Computed values

## C3CaMg (Pmn21)
TM results
theoretical VBM–CBM gap: 1.11 eV

## HfN6Ti5 (P4/mmm)
r2SCAN results
volume per atom: 9.9 Å³/atom

## Ba2CuAgO3 (Cm)
rev-vdW-DF2 results
remark: doubtful
directional harmonic mean hole mass ⟨1/mh*⟩⁻¹: 3.423 m_0

## Ir2NbW (Pmmm)
PBEsol results
lowest zone-centre optic mode frequency (negative when imaginary): 112.1 cm⁻¹
λep: 0.513
electron MFP at 300 K: 7.874 nm

## TlNaTeBr4Cl2 (C2)
HSE06 results
remark: without LO-TO splitting
top zone-centre optical mode: 249 cm⁻¹

## Cd3S2Te2Zn (Pmm2)
PBEsol results
polycrystalline longitudinal sound velocity: 3.719 km s⁻¹
polycrystalline shear wave velocity: 1.784 km s⁻¹
θD from elastic constants: 197.7 K

## PtNi2Al (I-4m2)
AM05 results
volume per atom: 12.2 Å³/atom

## Cs2F5Rh (P4/mmm)
HSE06 results
formation enthalpy: -2.42 eV/atom

## CuPtRh2 (Cmmm)
PBEsol results
polycrystalline shear wave velocity: 2.731 km s⁻¹
θD from elastic constants: 382.3 K

## At3Y (Cmcm)
r²SCAN+D3(BJ)-ATM results
theoretical lowest direct band-gap energy E_dir: 1.787 eV

## GeIn2MgN4 (Pm)
rSCAN results
volume per atom: 13.8 Å³/atom

## AgGaZr2 (P4/mmm)
LDA results
volume per atom: 18.0 Å³/atom

## AuNb2 (I4/mcm)
r²SCAN+SOC results
average DOS within approximately ±0.2 eV of the Fermi level: 0.902 states/eV per atom

## cubic trivanadium silicide, -1% uniaxial strain along [110]
HSE06 results
volume per atom: 12.7 Å³/atom
experiment: unstrained V3Si (Pm-3n): volume = 13.30 Å³/atom (diffraction)

## Hf2AgNi (Amm2)
PBEsol results
theoretical VBM–CBM gap: 0.00 eV

## CSe (Pnma)
DD-r²SCANH results
theoretical lowest direct band-gap energy E_dir: 4.798 eV

## SrCo2In2 (I4/mmm), on the lattice of SrIr2In2
r2SCAN results
net spin moment: 0.67 μB/atom

## S6SeSn4Te (P3m1)
optPBE-vdW results
conduction-band effective mass: 0.44 m_0

## Ti4WCo3 (P4/mmm)
HSE12 results
volume per atom: 13.6 Å³/atom

## Cl4PdSr (I4/mcm)
HSEsol results
directional harmonic mean hole mass ⟨1/mh*⟩⁻¹: 1.859 m_0
Voigt–Reuss–Hill shear modulus: 15.62 GPa
polycrystalline Young's modulus (Hill): 41.58 GPa
c11: 54.77 GPa
c12: 32.53 GPa
c13: 30.93 GPa

## CaGaLaMg (F-43m)
LAK results
average DOS within approximately ±0.2 eV of the Fermi level: 0.476 states/eV per atom
average band velocity magnitude at EF: 4.314 10⁵ m/s

## Al5Ir4Mo (P4/mmm)
MACE-MPA-0 (machine-learned potential) results
c44: 119.0 GPa
ν_VRH: 0.324
polycrystalline longitudinal sound velocity: 5.412 km s⁻¹
polycrystalline shear wave velocity: 2.761 km s⁻¹
θD from elastic constants: 384.4 K

## AuBaGaLa (F-43m)
r2SCAN results
mass density: 7.627 g/cm^3
⟨dNN⟩: 3.373 Å
a: 7.791 Å
average nearest-neighbor distance at the 8-coordinate Ba site: 3.373 Å

## Ru3InSi2 (P4/mmm)
PET-MAD-S 1.6 (machine-learned potential) results
volume per atom: 13.8 Å³/atom